Calculated properties

| Crystal | Symmetry | System | experimental value | Method | Remark | Result |
|---|---|---|---|---|---|---|
| cubic HfOS (hafnium oxysulfide) | P2$_1$3 | - | - | PBE | - | Poisson's ratio from the Hill-averaged bulk and shear moduli 0.316; polycrystalline longitudinal elastic wave velocity v$_l$ 5.161 km s⁻¹; transverse acoustic velocity v$_T$ in polycrystalline form 2.676 km s⁻¹; Θ$_D$ (elastic) 357.3 K |
| B1 sodium chloride | - | - | Poisson's ratio = 0.248 (isotropic-solid value), longitudinal speed of sound = 4.555 km/s (rock salt, 298 K, Hill average of measured single-crystal constants, ultrasonic pulse), transverse speed of sound = 2.7 km/s (298 K), Debye temperature = 320 K (near absolute zero) | PBE | - | Poisson's ratio from the Hill-averaged bulk and shear moduli 0.250; polycrystalline longitudinal elastic wave velocity v$_l$ 4.532 km s⁻¹; transverse acoustic velocity v$_T$ in polycrystalline form 2.617 km s⁻¹; Θ$_D$ (elastic) 302.9 K |
| cubic perovskite lead hafnate | - | - | - | PBEsol | - | Poisson's ratio from the Hill-averaged bulk and shear moduli 0.280; polycrystalline longitudinal elastic wave velocity v$_l$ 5.554 km s⁻¹; transverse acoustic velocity v$_T$ in polycrystalline form 3.071 km s⁻¹; Θ$_D$ (elastic) 423.8 K |
| cubic ordered AlSb$_{0.25}$As$_{0.75}$ | P$\bar{4}$3m | same cell size and shape as Ga$_4$SbAs$_3$ | - | PBE | - | Poisson's ratio from the Hill-averaged bulk and shear moduli 0.245; polycrystalline longitudinal elastic wave velocity v$_l$ 5.369 km s⁻¹; transverse acoustic velocity v$_T$ in polycrystalline form 3.122 km s⁻¹; Θ$_D$ (elastic) 350.7 K |
| RbF | Fm-3m | on the lattice of CsF | unstrained RbF (NaCl structure, Fm-3m): Debye temperature = 212 K (298 K, from elastic constants, from room-temperature elastic constants); unstrained RbF (rock salt, Fm-3m): Poisson's ratio = 0.303 (single crystal, 300 K, Hill average from single-crystal constants, ultrasonic pulse), longitudinal speed of sound = 3.416 km/s (295 K, Hill average of single-crystal constants, ultrasonic pulse), transverse speed of sound = 1.828 km/s (295 K, Hill average of single-crystal constants, ultrasonic pulse) | PBE | - | Poisson's ratio from the Hill-averaged bulk and shear moduli 0.184; polycrystalline longitudinal elastic wave velocity v$_l$ 2.408 km s⁻¹; transverse acoustic velocity v$_T$ in polycrystalline form 1.498 km s⁻¹; Θ$_D$ (elastic) 160.7 K |
| potassium silver indium chloride K₂AgInCl₆ | Fm3̄m | - | - | PBE | - | Poisson's ratio from the Hill-averaged bulk and shear moduli 0.387; polycrystalline longitudinal elastic wave velocity v$_l$ 3.472 km s⁻¹ |
| cubic perovskite cesium lead triiodide | - | - | - | PBE | - | Poisson's ratio from the Hill-averaged bulk and shear moduli 0.307; polycrystalline longitudinal elastic wave velocity v$_l$ 2.281 km s⁻¹; transverse acoustic velocity v$_T$ in polycrystalline form 1.204 km s⁻¹; Θ$_D$ (elastic) 106.9 K |
| double perovskite Cs$_2$NaInF$_6$ | - | - | - | PW91 | - | Poisson's ratio from the Hill-averaged bulk and shear moduli 0.268; polycrystalline longitudinal elastic wave velocity v$_l$ 3.755 km s⁻¹; transverse acoustic velocity v$_T$ in polycrystalline form 2.115 km s⁻¹; Θ$_D$ (elastic) 265.2 K |
| cubic perovskite BTO | - | - | BaTiO3 (P4mm): longitudinal speed of sound = 5.47 km/s (ceramic, poled, along poling axis), transverse speed of sound = 3.03 km/s (293 K, sample density 5.5 g/cm3); BaTiO3 (tetragonal, P4mm): Poisson's ratio = 0.332 (293 K, polycrystal average from single-crystal data) | PBE | - | Poisson's ratio from the Hill-averaged bulk and shear moduli 0.230; polycrystalline longitudinal elastic wave velocity v$_l$ 7.168 km s⁻¹; transverse acoustic velocity v$_T$ in polycrystalline form 4.244 km s⁻¹; Θ$_D$ (elastic) 595.1 K |
| cubic Ba (barium) | Im$\bar{3}$m | - | Poisson's ratio = 0.28 (bcc, polycrystal, derived from measured elastic moduli), longitudinal speed of sound = 2080 m/s (295 K), transverse speed of sound = 1160 m/s (295 K), Debye temperature = 110.5 K | PBE | - | Poisson's ratio from the Hill-averaged bulk and shear moduli 0.232; polycrystalline longitudinal elastic wave velocity v$_l$ 2.146 km s⁻¹; transverse acoustic velocity v$_T$ in polycrystalline form 1.267 km s⁻¹; Θ$_D$ (elastic) 104.8 K |
| zincblende cadmium selenide | - | - | CdSe (P63mc): Poisson's ratio = 0.37, longitudinal speed of sound = 3.86 km/s (single crystal, 300 K, piezoelectrically active mode), Debye temperature = 181 K; CdSe (hexagonal, class 6mm, P63mc): transverse speed of sound = 1540 m/s (piezoelectrically stiffened shear mode v4D) | LDA | - | Poisson's ratio from the Hill-averaged bulk and shear moduli 0.370; polycrystalline longitudinal elastic wave velocity v$_l$ 3.710 km s⁻¹; transverse acoustic velocity v$_T$ in polycrystalline form 1.683 km s⁻¹; Θ$_D$ (elastic) 188.4 K |
| cubic perovskite calcium stannate | Pm$\bar{3}$m | - | CaSnO3 (orthorhombic, Pnma): longitudinal speed of sound = 6.97 km/s (polycrystal), transverse speed of sound = 4.02 km/s (polycrystal) | optB88-vdW | - | Poisson's ratio from the Hill-averaged bulk and shear moduli 0.246; polycrystalline longitudinal elastic wave velocity v$_l$ 7.054 km s⁻¹; transverse acoustic velocity v$_T$ in polycrystalline form 4.094 km s⁻¹; Θ$_D$ (elastic) 568.3 K |
| cubic MgS (magnesium sulfide) | Fm$\bar{3}$m | same cell size and shape as MgSe | - | PBEsol | - | Poisson's ratio from the Hill-averaged bulk and shear moduli 0.174; polycrystalline longitudinal elastic wave velocity v$_l$ 6.021 km s⁻¹; transverse acoustic velocity v$_T$ in polycrystalline form 3.782 km s⁻¹; Θ$_D$ (elastic) 454.9 K |
| cubic ZrNi$_3$ | Pm$\bar{3}$m | same cell size and shape as TiNi$_3$ | - | r²SCAN+rVV10 | - | Poisson's ratio from the Hill-averaged bulk and shear moduli 0.340; polycrystalline longitudinal elastic wave velocity v$_l$ 6.832 km s⁻¹; transverse acoustic velocity v$_T$ in polycrystalline form 3.366 km s⁻¹; Θ$_D$ (elastic) 500.8 K |
| L12 Pt$_3$Zn | - | same cell size and shape as Pt$_3$Ag | - | PW91 | - | Poisson's ratio from the Hill-averaged bulk and shear moduli 0.353; polycrystalline longitudinal elastic wave velocity v$_l$ 3.633 km s⁻¹; transverse acoustic velocity v$_T$ in polycrystalline form 1.731 km s⁻¹; Θ$_D$ (elastic) 229.9 K |
| cubic TlCl (thallium(I) chloride) | Fm$\bar{3}$m | - | TlCl (CsCl type, Pm-3m): Poisson's ratio = 0.33 (300 K, Hill average from single-crystal constants, ultrasonic pulse), longitudinal speed of sound = 2.271 km/s (298 K, Hill average from single-crystal constants, ultrasonic pulse), transverse speed of sound = 1.159 km/s (298 K, Hill average from single-crystal constants, ultrasonic pulse); TlCl (cubic, Pm-3m): Debye temperature = 126 K (single crystal) | PBE | - | Poisson's ratio from the Hill-averaged bulk and shear moduli 0.330; polycrystalline longitudinal elastic wave velocity v$_l$ 2.202 km s⁻¹; transverse acoustic velocity v$_T$ in polycrystalline form 1.109 km s⁻¹; Θ$_D$ (elastic) 113.6 K |
| cubic TiPdSi | F$\bar{4}$3m | - | - | PBE+SOC | - | Poisson's ratio from the Hill-averaged bulk and shear moduli 0.328; polycrystalline longitudinal elastic wave velocity v$_l$ 6.080 km s⁻¹; transverse acoustic velocity v$_T$ in polycrystalline form 3.078 km s⁻¹; Θ$_D$ (elastic) 400.4 K |
| cubic Zr$_3$InN$_4$ | Pm$\bar{3}$m | - | - | PBE | - | Poisson's ratio from the Hill-averaged bulk and shear moduli 0.285; polycrystalline longitudinal elastic wave velocity v$_l$ 6.892 km s⁻¹; transverse acoustic velocity v$_T$ in polycrystalline form 3.777 km s⁻¹; Θ$_D$ (elastic) 540.2 K |
| SnCl4 | P-43m | - | - | r²SCAN+D3(BJ) | - | Poisson's ratio from the Hill-averaged bulk and shear moduli 0.218 |
| rock-salt ScN | Fm-3m | - | Debye temperature = 721 K | LDA | - | Poisson's ratio from the Hill-averaged bulk and shear moduli 0.191; polycrystalline longitudinal elastic wave velocity v$_l$ 10.14 km s⁻¹; transverse acoustic velocity v$_T$ in polycrystalline form 6.270 km s⁻¹; Θ$_D$ (elastic) 928.9 K |
| cubic GaY$_3$N$_4$ | P$\bar{4}$3m | - | - | PBE | - | Poisson's ratio from the Hill-averaged bulk and shear moduli 0.369; polycrystalline longitudinal elastic wave velocity v$_l$ 5.724 km s⁻¹; transverse acoustic velocity v$_T$ in polycrystalline form 2.607 km s⁻¹; Θ$_D$ (elastic) 342.8 K |
| cubic NbN (niobium nitride) | Fm$\bar{3}$m | - | Poisson's ratio = 0.26 (sound velocity), Debye temperature = 363 K (calorimetric, heat capacity); NbN (hexagonal epsilon-NbN, P63/mmc): longitudinal speed of sound = 8.77 km/s (ceramic, 300 K, ultrasonic interferometry), transverse speed of sound = 4.91 km/s (ceramic, 300 K, ultrasonic interferometry) | LDA | - | Poisson's ratio from the Hill-averaged bulk and shear moduli 0.313; polycrystalline longitudinal elastic wave velocity v$_l$ 7.920 km s⁻¹; transverse acoustic velocity v$_T$ in polycrystalline form 4.135 km s⁻¹; Θ$_D$ (elastic) 630.2 K |
| NaCl-type cupric oxide | - | - | CuO (C2/c): Poisson's ratio = 0.31 (polycrystal, measured elastic data extrapolated to full density), Debye temperature = 390 K (calorimetric, low-temperature heat capacity) | PBE | doubtful | Poisson's ratio from the Hill-averaged bulk and shear moduli 0.409; polycrystalline longitudinal elastic wave velocity v$_l$ 5.693 km s⁻¹; transverse acoustic velocity v$_T$ in polycrystalline form 2.232 km s⁻¹; Θ$_D$ (elastic) 354.8 K |
| cubic SrTaO$_3$ | Pm$\bar{3}$m | same cell size and shape as BaTaO$_3$ | - | PBE | - | Poisson's ratio from the Hill-averaged bulk and shear moduli 0.293; polycrystalline longitudinal elastic wave velocity v$_l$ 5.737 km s⁻¹; transverse acoustic velocity v$_T$ in polycrystalline form 3.107 km s⁻¹; Θ$_D$ (elastic) 428.0 K |